{"compound": "ilmenite NbLiO3", "system": "-2.4% biaxial strain in the (0001) plane", "method": "PET-OMat-S (machine-learned potential)", "volume per atom [Å^3/atom]": 11, "experiment": "unstrained NbLiO3 (R-3): volume 11.26 Å³/atom (diffraction)"}